Simulation summary

## FePd₂Rh in P4/mmm, no. 123, on the lattice of FeRhNi2
r2SCAN results
elastic constant C12: 414.5 GPa
elastic constant C13: 380.5 GPa
elastic constant C33: 589.6 GPa
elastic constant C44: 227.2 GPa
largest spin moment on one atom: 3.227 μB
Poisson's ratio (Hill average): 0.341

## FeMn₂Nb in P4/mmm, no. 123
r2SCAN results
remark: doubtful: it relaxed to a cell whose proportions differ from the given one's by over 8%
elastic constant C12: 109.6 GPa
elastic constant C13: 72.96 GPa
elastic constant C33: 253.4 GPa
elastic constant C44: 44.19 GPa
largest spin moment on one atom: 3.089 μB
orbital moment of the most magnetic element: 0.045 μB

## CoNi₂Zn in P4/mmm, no. 123
PBEsol results
elastic constant C12: 176.6 GPa
elastic constant C13: 170.2 GPa
elastic constant C33: 254.7 GPa
elastic constant C44: 106.5 GPa
largest spin moment on one atom: 1.500 μB
orbital moment of the most magnetic element: 0.112 μB

## VRuCoGa in P4mm
PBEsol results
elastic constant C12: 220.1 GPa
elastic constant C13: 136.5 GPa
elastic constant C33: 229.7 GPa
elastic constant C44: 102.9 GPa
largest spin moment on one atom: 0.629 μB
Poisson's ratio (Hill average): 0.321

## La2PtAuGa4Al8 in I4/mmm
PBEsol results
remark: doubtful
elastic constant C12: 68.85 GPa

## Co₂GaGe in Fm-3m, no. 225
r2SCAN results
elastic constant C12: 136.5 GPa
elastic constant C44: 50.04 GPa
largest spin moment on one atom: 0.793 μB
Poisson's ratio (Hill average): 0.360
longitudinal speed of sound in a polycrystal: 5.261 km/s
transverse speed of sound in a polycrystal: 2.461 km/s

## CuCoSe2 in P-4m2, on the lattice of MnCoSe2
r2SCAN+rVV10 results
remark: doubtful: it relaxed to a cell whose proportions differ from the given one's by over 8%
elastic constant C12: -3.42 GPa
elastic constant C13: 5.37 GPa
elastic constant C33: 12.43 GPa
elastic constant C44: 7.14 GPa
largest spin moment on one atom: 2.416 μB
Poisson's ratio (Hill average): 0.217

## W2CrMn in Fm-3m, on the lattice of Nb2CrMn
r2SCAN results
elastic constant C12: 129.7 GPa
elastic constant C44: 92.85 GPa
largest spin moment on one atom: 2.502 μB
Poisson's ratio (Hill average): 0.293
longitudinal speed of sound in a polycrystal: 4.715 km/s
transverse speed of sound in a polycrystal: 2.551 km/s

## Al₄Co₂Cu in I4/mmm, no. 139
r2SCAN results
remark: doubtful
elastic constant C12: 69.54 GPa

## L10 FePt in P4/mmm, no. 123
PBEsol results
elastic constant C12: 87.32 GPa
elastic constant C13: 176.0 GPa
elastic constant C33: 344.4 GPa
elastic constant C44: 129.9 GPa
largest spin moment on one atom: 2.851 μB
Poisson's ratio (Hill average): 0.297
observed: ordered moment = 2.8 μB (for Fe, by neutron diffraction, on a bulk sample)

## NpS in Pm-3m, no. 221
PBEsol results
elastic constant C12: 71.03 GPa
elastic constant C44: 51.72 GPa
Poisson's ratio (Hill average): 0.288
longitudinal speed of sound in a polycrystal: 3.864 km/s
transverse speed of sound in a polycrystal: 2.108 km/s
elastic Debye temperature: 264.9 K

## B2 PuSe
r2SCAN results
elastic constant C12: 57.14 GPa
elastic constant C44: 41.86 GPa
largest spin moment on one atom: 5.663 μB
Poisson's ratio (Hill average): 0.292
longitudinal speed of sound in a polycrystal: 3.360 km/s
transverse speed of sound in a polycrystal: 1.819 km/s

## Hf₈PdRu₃ in P4/mmm, no. 123
PBEsol results
remark: doubtful
elastic constant C12: 98.30 GPa

## FeGa in Pm-3m, no. 221
rev-vdW-DF2 results
elastic constant C12: 156.1 GPa
elastic constant C44: 125.8 GPa
largest spin moment on one atom: 0.694 μB
Poisson's ratio (Hill average): 0.304
longitudinal speed of sound in a polycrystal: 5.837 km/s
transverse speed of sound in a polycrystal: 3.098 km/s

## MnSeTe in P3m1
r2SCAN+rVV10 results
elastic constant C12: 26.98 GPa
elastic constant C13: 27.09 GPa
elastic constant C33: 34.54 GPa
elastic constant C44: 10.47 GPa
largest spin moment on one atom: 3.597 μB
Poisson's ratio (Hill average): 0.320

## AlFeOsTi in F-43m, no. 216
PBEsol results
elastic constant C12: 163.1 GPa
elastic constant C44: 122.8 GPa
largest spin moment on one atom: 0.855 μB
Poisson's ratio (Hill average): 0.291
longitudinal speed of sound in a polycrystal: 5.996 km/s
transverse speed of sound in a polycrystal: 3.254 km/s

## MnRu2Li in Fm-3m
PBEsol results
remark: not the ground state
elastic constant C12: 174.8 GPa
elastic constant C44: 86.92 GPa
largest spin moment on one atom: 0.786 μB
Poisson's ratio (Hill average): 0.348
longitudinal speed of sound in a polycrystal: 5.718 km/s
transverse speed of sound in a polycrystal: 2.762 km/s

## Cu₂FeRh in P4/mmm, no. 123
PBEsol results
elastic constant C12: 185.7 GPa
elastic constant C13: 157.2 GPa
elastic constant C33: 244.6 GPa
elastic constant C44: 106.9 GPa
largest spin moment on one atom: 2.941 μB
Poisson's ratio (Hill average): 0.342

## FeH₃ in Pm-3m, no. 221
PBEsol results
elastic constant C12: 104.8 GPa
elastic constant C44: 125.4 GPa
Poisson's ratio (Hill average): 0.236
longitudinal speed of sound in a polycrystal: 8.703 km/s
transverse speed of sound in a polycrystal: 5.117 km/s
elastic Debye temperature: 1035 K

## FeIr₃ in Pm-3m, no. 221, on the lattice of UIr3
LDA results
elastic constant C12: 72.15 GPa
elastic constant C44: 110.5 GPa
largest spin moment on one atom: 3.020 μB
Poisson's ratio (Hill average): 0.192
longitudinal speed of sound in a polycrystal: 3.896 km/s
transverse speed of sound in a polycrystal: 2.404 km/s

## MnTiV₂ in Fm-3m, no. 225, on the lattice of TiV2Mo
PBEsol results
elastic constant C12: 63.99 GPa
elastic constant C44: 18.09 GPa
largest spin moment on one atom: 0.186 μB
Poisson's ratio (Hill average): 0.368
longitudinal speed of sound in a polycrystal: 4.905 km/s
transverse speed of sound in a polycrystal: 2.238 km/s

## Co₂FeNb in P4/mmm, no. 123
rVV10 results
remark: not the ground state
elastic constant C12: 143.8 GPa
elastic constant C13: 167.4 GPa
elastic constant C33: 272.6 GPa
elastic constant C44: 107.0 GPa
largest spin moment on one atom: 2.767 μB
magnetocrystalline anisotropy (positive for an easy axis): 0.009 meV/atom

## FeO₆Sr₂Ta in Fm-3m, no. 225
r2SCAN results
elastic constant C12: 112.8 GPa
elastic constant C44: 99.48 GPa
largest spin moment on one atom: 4.142 μB

## B₂Mn in P6/mmm, no. 191, on the lattice of NbB2
r2SCAN results
elastic constant C12: 83.20 GPa
elastic constant C13: -38.60 GPa
elastic constant C33: 99.48 GPa
elastic constant C44: 36.51 GPa
largest spin moment on one atom: 3.535 μB
Poisson's ratio (Hill average): 0.096
observed: unstrained B2Mn (P6/mmm): ordered moment = 2.6 μB (powder, for Mn, neutron diffraction)

## NpP in Fm-3m, no. 225
PBEsol results
elastic constant C12: 13.20 GPa
elastic constant C44: 7.38 GPa
largest spin moment on one atom: 3.127 μB
Poisson's ratio (Hill average): 0.347
observed: ordered moment = 2.3 μB (NaCl type, for Np, larger of two moments in 3+3- structure)

## InNi₂Pd in P4/mmm, no. 123
r2SCAN results
elastic constant C12: 142.6 GPa
elastic constant C13: 138.9 GPa
elastic constant C33: 204.3 GPa
elastic constant C44: 96.20 GPa
largest spin moment on one atom: 0.438 μB
Poisson's ratio (Hill average): 0.324

## MnIrCoSn in F-43m
PBEsol results
elastic constant C12: 184.7 GPa
elastic constant C44: 107.7 GPa
largest spin moment on one atom: 3.446 μB
Poisson's ratio (Hill average): 0.353
longitudinal speed of sound in a polycrystal: 4.898 km/s
transverse speed of sound in a polycrystal: 2.335 km/s

## half-Heusler RhSbU
PBEsol results
elastic constant C12: 96.52 GPa
elastic constant C44: 31.78 GPa
largest spin moment on one atom: 1.828 μB
Poisson's ratio (Hill average): 0.364
longitudinal speed of sound in a polycrystal: 4.058 km/s
transverse speed of sound in a polycrystal: 1.875 km/s

## Co₂CrSn in Fm-3m, no. 225
PBEsol results
elastic constant C12: 169.9 GPa
elastic constant C44: 121.8 GPa
largest spin moment on one atom: 2.216 μB
Poisson's ratio (Hill average): 0.320
longitudinal speed of sound in a polycrystal: 5.763 km/s
transverse speed of sound in a polycrystal: 2.967 km/s

## FeGeMnRh in F-43m, no. 216
PBEsol results
elastic constant C12: 189.4 GPa
elastic constant C44: 120.8 GPa
largest spin moment on one atom: 2.995 μB
Poisson's ratio (Hill average): 0.324
longitudinal speed of sound in a polycrystal: 6.034 km/s
transverse speed of sound in a polycrystal: 3.078 km/s

## CoMnPd₂ in I4/mmm, no. 139
PBEsol results
elastic constant C12: 149.0 GPa
elastic constant C13: 145.4 GPa
elastic constant C33: 262.8 GPa
elastic constant C44: 111.5 GPa
largest spin moment on one atom: 3.620 μB
Poisson's ratio (Hill average): 0.299

## CuMnPdPt in F-43m, no. 216
PBEsol results
remark: not the ground state
elastic constant C12: 178.6 GPa
elastic constant C44: 119.6 GPa
largest spin moment on one atom: 3.748 μB
Poisson's ratio (Hill average): 0.373